Calculated properties

trigonal WMo2O6 (tungsten molybdenum oxide) (space group P-31m), transition: Néel by HSE06 fit to orders → Néel temperature in the mean-field approximation from a fit to HSE06 energies of magnetic configurations 2632 K, paramagnetic Curie temperature θ_p by energy-mapping analysis with HSE06 -3055 K, HSE06 spin-wave bandwidth from exchange constants fitted to magnetic orderings 448 meV, spin-wave velocity (HSE06, total-energy mapping) 147.1 km s⁻¹
monoclinic Cs6Cu2PoSi2Te7 (space group P21) by HSE06 → V/N 41.7 Å³ per atom
rhombohedral CuScTe4Tl2Zn (space group R3m), temperature: 600, doping: 19 by r2SCAN → computed band gap with SOC (negative for band overlap) 0.18 eV
rhombohedral CN2O3Si2 (10-10) (space group R32) by r2SCAN+rVV10 → surface formation energy 1.43 J m-2
hexagonal NaNbO2 (sodium niobium oxide) (space group P63/mmc) by r2SCAN+rVV10 → V/N 10.8 Å³ per atom; vs lab value: volume 11.01 Å³/atom (diffraction)
wurtzite MgS (space group P63mc) by HSEsol → formation enthalpy -1.58 eV per atom; vs lab value: MgS (Fm-3m): formation enthalpy -346 kJ/mol, or -1.793 eV/atom (298.15 K)
hexagonal Cs-Ag compound Cs3Ag (space group P63/mcm), spin-orbit: if heavy by anisotropic Eliashberg theory in r2SCAN → anisotropic Eliashberg T_c (r2SCAN, with any spin-orbit correction) 0.0 K
monoclinic LaAgTi2O6 (lanthanum silver titanium oxide) (space group P2/c) by r2SCANh → magnetization M 0.00 μB/atom
Nb5MoB12 (space group P6/mmm) by PBEsol → ω_ln 22.5 meV, λ_L (clean limit) 43 nm, intrinsic coherence length ξ_0 23 nm, spread of SC gap Δ(k) over the FS 48 %, λ_ep⟨(ħω)²⟩ 1485 meV²
cubic Ta-Co compound Ta5Co24 (space group I-43m) by r2SCAN → magnetization M 1.33 μB/atom
cubic Ta-W-Ru compound Ta2WRu (space group Fm-3m) by r2SCAN → mean interband contribution to Im ε between 800 and 2500 nm 40.2, spectrally averaged (700–1350 nm) volume-normalised absorption of a small nanosphere in water 2.5 μm² per μm³, spectrally averaged (400–700 nm) volume-normalised absorption of a small nanosphere in water 8.1 μm² per μm³
orthorhombic AgClF3HSr3 (space group Imm2) by TASK → computed difference between the minimum direct gap and the fundamental gap with the TASK functional 0.45 eV
CsPr2LuI2O12 (space group R-3) by r2SCAN0 → V/N 17.8 Å³ per atom
SrCuP3 (space group P212121), temperature: 600, bands: hse06, carriers: holes, doping: 19 by AMSET without the carriers' screening of phonons (r2SCAN's bands fitted to HSE06's, with spin-orbit coupling) → p-type Seebeck coefficient S (10¹⁹ cm⁻³, 600 K, AMSET) 422 μV K⁻¹, (S²σ)_max for hole doping (AMSET, T = 600 K) 18.6 μW/(cm K²), peak thermoelectric power factor (PF) for holes along the most favorable axis calculated with AMSET at 600 K 33.4 μW/(cm K²), ratio of the maximum p-type power factor along the best axis to the worst-axis power factor at the same carrier concentration (AMSET, 600 K) 3.9, ZT_max (p-type, T = 600 K, κ_ph assumed) 0.78
trigonal Lu2MoO6 (lutetium molybdenum oxide) (space group P321) by r2SCAN → formation enthalpy -3.12 eV per atom
hexagonal RaNiO3 (radium nickel oxide) (space group P63/mmc), temperature: 300 by Boltzmann equation in the hybrid HSE06 → average κ_L at room temperature (HSE06, BTE) 19.98 W m⁻¹ K⁻¹, smallest eigenvalue of κ_lat (HSE06, phonon BTE, T = 300 K) 1.78 W m⁻¹ K⁻¹, κ_L anisotropy (max/min) at room temperature from the HSE06 phonon BTE 31.64, phonon ⟨Γ/ω⟩ at room temperature (HSE06, BTE) 1.74 %, off-diagonal fraction κ_OD/κ_L at room temperature from phonon Boltzmann transport at the HSE06 level 1.19 %